With PBE+D3(BJ), we obtain for trigonal ordered GaTe0.5Se0.5 (P3m1, #156) a volume of 27 Å³/atom. Calculations on tetragonal SrPbRu2O6 (I-42m, #121) (+2% biaxial strain in the (110) plane, other dimensions held) with WC yield a net moment of 0.3 μB/atom. Calculations on W2Mo2S5Se3 (P3m1) with PET-MAD-S 1.6+D3(BJ) (machine-learned potential) (remark: without LO-TO splitting) yield a top optical phonon of 430 cm-1. Calculations on tetragonal RbI3 (rubidium triiodide) (I4/mmm, #139) with MACE-MPA-0 (machine-learned potential) yield an energy of formation of -0.8 eV/atom. When RbI3 (Pnma) is measured, the formation enthalpy is -346.4 kJ/mol (298.15 K, National Bureau of Standards evaluation of solid-state cell and decomposition-pressure data). With PET-OMAD-S+D3(BJ) (machine-learned potential), we obtain for trigonal HfSSe (P3m1, #156) (+2% biaxial strain in the (0001) plane, other dimensions held) a lowest optical phonon at the zone centre (negative if imaginary) of 109.8 cm⁻¹. With SevenNet-l3i5 (machine-learned potential), we obtain for rhombohedral Co4Al3Si (R3, #146) (+1.6% biaxial strain in the (0001) plane) a volume of 12 Å³/atom. With PBE+D3(BJ), we obtain for monoclinic ordered InTe0.5Se0.5 (Cm, #8) (-1.2% biaxial strain in the (001) plane) a calculated band gap of 0.4 eV. Calculations on orthorhombic ordered Ta0.5Nb0.5P (Imm2, #44) (+2% biaxial strain in the (001) plane) with PET-OMAD-S (machine-learned potential) (remark: without LO-TO splitting) yield a top optical phonon of 373 cm-1. With GGA-PBEsol, we obtain for orthorhombic TiNbTa2Si8 (C222, #21) a calculated band gap of 0.0 eV. With PET-OMat-S (machine-learned potential), we obtain for tetragonal ordered InP0.25As0.25Sb0.5 (I-4, #82) an elastic constant C44 of 31.39 GPa. With PET-OMat-S (machine-learned potential), we obtain for orthorhombic ZrGe3O8 (C222, #21) (-3% biaxial strain in the (100) plane) a volume of 11 Å³/atom. Calculations on trigonal SiC (carborundum) (P3m1, #156) with SevenNet-l3i5 (machine-learned potential) yield a volume of 11 Å³/atom. In experiments on SiC (R3m), the volume is 10.36 Å³/atom (diffraction). With GGA-PBE, we obtain for cubic BN (boron nitride) (F-43m, #216) (+2% biaxial strain in the (001) plane, other dimensions held) a lowest optical phonon at the zone centre (negative if imaginary) of 971.3 cm⁻¹ and a mean electronic relative permittivity of 4.652. Experimentally, unstrained BN (zincblende, F-43m) has an electronic permittivity of 4.46 (300 K). With WC, we obtain for tetragonal ordered Ti0.5Zr0.5N (P4/mmm, #123) a calculated band gap of 0.0 eV. Calculations on cubic IrNiSi (F-43m, #216) with r²SCAN (remark: doubtful: the cell is unstable against strain in DFT) yield an elastic constant C11 of 222.1 GPa, an elastic constant C12 of 216.6 GPa and an elastic constant C44 of -33.76 GPa. Calculations on orthorhombic Mn3Co (Cmmm, #65) with LDA (remark: doubtful) yield a density of states within about 0.2 eV of the Fermi level of 2.061 states/eV per atom. Calculations on orthorhombic ordered Na0.5Li0.5AuGe (Imm2, #44) (+0.8% biaxial strain in the (100) plane) with GGA-PBEsol yield a volume of 19 Å³/atom. With GGA-PBE, we obtain for rhombohedral CdGa2O4 (cadmium gallium oxide) (R3m, #160) (+3% shear strain between [1-100] and [0001]) a mean electron mass of 0.21 m_e. With HSE06@PBE, we obtain for monoclinic ordered Sn0.25Ge0.75O2 (P2, #3) (+2% uniaxial strain along [001]) a calculated band gap of 3.2 eV. Calculations on monoclinic W3Zr2Si4 (C2/m, #12) with r²SCAN yield a density of states within about 0.2 eV of the Fermi level of 0.517 states/eV per atom. Calculations on hexagonal ZrMoS4 (P-6m2, #187) with GFN1-xTB (tight binding) (remark: doubtful: it relaxed to a cell whose proportions differ from the given one's by over 8%) yield an elastic constant C13 of 15.78 GPa, an elastic constant C33 of 74.45 GPa, an elastic constant C44 of 7.53 GPa and a Poisson's ratio (Hill average) of 0.327. Calculations on monoclinic ordered Ga1.5Al0.5O3 (Cm, #8) (at 4 GPa) with PET-MAD-S 1.6+D3(BJ) (machine-learned potential) yield a volume of 10 Å³/atom. Calculations on rhombohedral PbCdSnTe4 (R3m, #160) (-1.5% uniaxial strain along [0001]) with rev-vdW-DF2 yield a lattice constant a of 4.449 Å, a lattice constant c of 38.42 Å, a density of 7.177 g/cm³, a mean distance to the nearest neighbour of 3.062 Å, a shortest distance from Pb to its first shell of neighbours of 3.202 Å and a longest distance from Pb to its first shell of neighbours of 3.223 Å. Calculations on cubic Mn4N (tetramanganese nitride) (Pm-3m, #221) with GGA-PBE (remark: doubtful) yield a net moment of 0.3 μB/atom. In experiments on it, the saturation moment per atom is 0.228 μB (fcc). Calculations on NbWO4 (Cmmm) with PET-MAD-S 1.6 (machine-learned potential) yield a volume of 11 Å³/atom. Calculations on rhombohedral BiFe2AlO6 (R3, #146) (-4.5% biaxial strain in the (0001) plane) with MACE-MPA-0 (machine-learned potential) yield an energy relative to the unstrained cell of 34.04 meV/atom and a mean in-plane stress, positive in tension of -10.59 GPa. Calculations on orthorhombic PbB2CGe (Ima2, #46) with GGA-PBE yield a density of states within about 0.2 eV of the Fermi level of 0.185 states/eV per atom. With GGA-PBE, we obtain for wurtzite InAs (P63mc) (remark: without LO-TO splitting) a top optical phonon of 201 cm-1. Experiment gives InAs (P63mc) a highest zone-centre phonon of 217.2 cm⁻¹ (nanostructure, 78 K, Raman scattering). With PBE+D3(BJ), we obtain for Bi2Se3 (Pnma) (-1.6% biaxial strain in the (010) plane) a volume of 27 Å³/atom. In the lab, unstrained Bi2Se3 (Pnma) shows a volume of 28.11 Å³/atom (diffraction). With GW (G₀W₀@PBE), we obtain for antifluorite dipotassium selenide (Fm-3m, #225) a calculated band gap of 3.8 eV. Calculations on gamma-lanthanum metal with MACE-MPA-0 (machine-learned potential) yield a volume of 39 Å³/atom. In the lab, La (Fm-3m) shows a volume of 37.30 Å³/atom (diffraction). Calculations on TiN (titanium mononitride) with GGA-PBE yield a volume of 10 Å³/atom. In experiments on TiN (Fm-3m), the volume is 9.51 Å³/atom (diffraction).